## NbScMg2O6 (P4/mmm)
PBEsol results
CBM effective mass: 0.30 m0

## SnHfTe2Se2 (C2), +0.75% uniaxial strain parallel to [100]
r²SCAN results
CBM effective mass: 0.54 m0

## TiSrO3 (R3m), constrained to the BaTiO3 lattice
r²SCAN results
CBM effective mass: 1.16 m0
measured: TiSrO3 (Pm-3m): electron mass = 1.5 mₑ (a cyclotron mass, at a low temperature, by quantum oscillations, on electron-doped single crystals)

## MnMgO2 (Cm)
SCAN results
remark: not the ground state
CBM effective mass: 0.28 m0

## MgZnSe2 (P3m1)
r²SCAN results
CBM effective mass: 0.16 m0

## alpha-LiBO2, -2.25% axial strain along [001] at fixed cross-section
PBEsol results
CBM effective mass: 0.62 m0

## Mo2W2S5Se3 (Cm), +6.75% shear, axes [001] and [010]
PBE+D3(BJ) results
CBM effective mass: 0.59 m0

## Ti3Na2Cl8 (R3m)
revTPSS results
remark: doubtful
CBM effective mass: 4.40 m0

## Mo2SSe3 (Imm2)
GFN1-xTB (tight binding) results
remark: doubtful: it relaxed to a cell whose proportions differ from the given one's by over 8%
CBM effective mass: 0.88 m0

## Hf2GeSiO8 (C2/m)
PBEsol results
CBM effective mass: 0.38 m0

## spinel Sn3N4 (Fd-3m)
PBEsol results
CBM effective mass: 0.10 m0

## Li6F5Br (P2/m), under an applied pressure of 6 GPa
PBE results
CBM effective mass: 0.81 m0